[r2SCAN] SrLuAu4 (space group P4/mmm): volume = 21.8 Å³ per atom
[r2SCAN] ThSnC3 (space group P-3m1): volume = 16.9 Å³ per atom
[r2SCAN] CsRbSeO4 (space group P3m1): volume = 21.0 Å³ per atom
[r2SCAN] KHgPb (space group P6_3/mmc): volume = 32.2 Å³ per atom
[r2SCAN] MgZnTi2O6 (space group R3): volume = 10.2 Å³ per atom
[r2SCAN+rVV10] AlC2N3Te (space group Pmmn): volume = 18.9 Å³ per atom
[r2SCAN] aluminium oxyhydroxide (AlO(OH)) (space group R3m): volume = 7.9 Å³ per atom [lab value: AlO(OH) (Pnma): volume = 7.37 Å³/atom (diffraction)]
[r2SCAN+rVV10] K2PbH2S3 (space group P1): volume = 23.6 Å³ per atom
[r2SCAN] CdIn3Sb4 (space group P-43m): volume = 34.9 Å³ per atom
[r2SCAN] LiZnSbO4 (space group Imma): volume = 11.0 Å³ per atom
[r2SCAN] Ti5Se4 (space group I4/m): volume = 18.2 Å³ per atom
[r2SCAN+rVV10] NbI2Cl3 (space group Pmmn): volume = 36.4 Å³ per atom
[r2SCAN] SnW3O9 (space group P6/mmm): volume = 13.8 Å³ per atom
[r2SCAN+rVV10] BiCl2F (space group P21/m): volume = 21.0 Å³ per atom
[r2SCAN] LiGe (space group I4mm): volume = 17.0 Å³ per atom [lab value: LiGe (I41/a): volume = 17.23 Å³/atom (293 K, diffraction)]
[r2SCAN] U2Hf (space group P6/mmm): volume = 20.9 Å³ per atom
[r2SCAN] Pt2InSb (space group Pbcm): volume = 20.4 Å³ per atom
[r2SCAN] PrRuC2 (space group Amm2): volume = 14.8 Å³ per atom
[HSE06] cristobalite-type boron phosphate: volume = 10.7 Å³ per atom [lab value: volume = 10.38 Å³/atom (diffraction)]
[r2SCAN] Ag2CdGeS4 (space group Pmn2_1): volume = 23.0 Å³ per atom
[r2SCAN] BaPb2IF5 (space group P4/nmm): volume = 20.3 Å³ per atom
[r2SCAN] CsK3Au3 (space group P6_3/m): volume = 39.9 Å³ per atom
[r2SCAN] NiRhBe2 (space group Fm-3m): volume = 9.6 Å³ per atom
[r2SCAN] rhombohedral PZO (space group R3m): volume = 14.7 Å³ per atom [lab value: PbZrO3 (Pbam): volume = 14.25 Å³/atom (300 K, diffraction)]
[r2SCAN] PrPd2Bi (space group Fm-3m): volume = 21.8 Å³ per atom
[r2SCAN] LiRa3Au (space group P-6m2): volume = 49.4 Å³ per atom
[r2SCAN] Cs2SnF4 (space group Cmcm): volume = 25.2 Å³ per atom
[r2SCAN+rVV10] beta-brass (CuZn): volume = 12.3 Å³ per atom [lab value: volume = 12.77 Å³/atom (diffraction)]
[r2SCAN] LiCo2Ge (space group Fm-3m): volume = 10.6 Å³ per atom [lab value: volume = 11.41 Å³/atom (diffraction)]
[r2SCAN+rVV10] SrTiCl6 (space group P-1): volume = 26.8 Å³ per atom
[HSE06] BeO (space group Fm-3m): volume = 5.9 Å³ per atom [lab value: BeO (P63mc): volume = 6.90 Å³/atom (diffraction)]
[r2SCAN] MgRh3Al2 (space group P-3m1): volume = 13.6 Å³ per atom